DFT results

ZrMo3Se8 in R-3m | rev-vdW-DF2 | calculated band gap 0.00 eV
CdLi2STe in P3m1, +1.5% biaxial strain in the (0001) plane | DD-RSH-CAM | calculated band gap 2.71 eV
Mn8P2Sb5As in Cm | HSE06 | calculated band gap 0.00 eV
monoclinic WO3 in P21/c, +4.5% shear strain between [010] and [001] | HISS | calculated band gap 3.53 eV; vs observed: unstrained WO3 (monoclinic, P21/c): band gap = 2.8 eV
BaMn2F6 in P-31m | DSH | calculated band gap 8.64 eV
BiYLa2Te2 in Imm2 | HSE06 | calculated band gap 0.00 eV
tetragonal β-bismuth oxide | WC | calculated band gap 1.49 eV; vs observed: band gap = 2.58 eV (β, tetragonal)
WCu5Si4 in P4/mmm | TM | calculated band gap 0.00 eV
SnY4Te4 in C2/m, +1.5% biaxial strain in the (100) plane | LDA | calculated band gap 0.00 eV
Ti2Cu3Al in Cmmm | optB88-vdW | calculated band gap 0.00 eV
RuSc2Mg in P4/mmm | HSE06 | calculated band gap 0.00 eV
CdLi2GeTe4 in I-42m | PBEsol | calculated band gap 0.69 eV
ScSiSe3 in R-3, +1.5% biaxial strain in the (0001) plane | r²SCAN+D3(BJ) | calculated band gap 1.51 eV
TaBiBa2O6 in R-3, -0.8% uniaxial strain along [11-20] | LDA (remark: doubtful: the cells may differ in a second way, such as a distortion that only some of them made, so their differences needn't come from the stated change) | calculated band gap 2.32 eV; vs observed: TaBiBa2O6 (R-3): band gap = 3.2 eV (film, 40 nm, optical absorption)
pyrite-type PbO2 in Pa-3, +1% uniaxial strain along [111] | HSE06 | calculated band gap 0.00 eV; vs observed: unstrained PbO2 (β, P42/mnm): optical gap = 1.7 eV
Pt8Rh in I4/mmm, +0.75% uniaxial strain along [001] | HSE06 | calculated band gap 0.00 eV
SnZnNa2Se4 in I-42m, at 2 GPa | evGW0@r²SCAN | calculated band gap 3.00 eV
Au4Ti in Pnma, +1.5% biaxial strain in the (001) plane | LDA | calculated band gap 0.00 eV
C4H10N2O2 in Pnma | PBEsol+D3 | calculated band gap 4.38 eV
CoHoC in P42/mmc, at 2.5 GPa | r²SCAN | calculated band gap 0.00 eV
tetragonal rutile tin dioxide, -3% biaxial strain in the (100) plane | r²SCAN | calculated band gap 2.19 eV; vs observed: unstrained SnO2 (rutile, P42/mnm): band gap = 3.7 eV
TiAl2BaO6 in R32 | HSE06 | calculated band gap 3.00 eV
V5Tl in Cmmm | HSE06 | calculated band gap 0.00 eV
LaV2O6 in C2/m, +3% biaxial strain in the (010) plane | HSE06 | calculated band gap 0.00 eV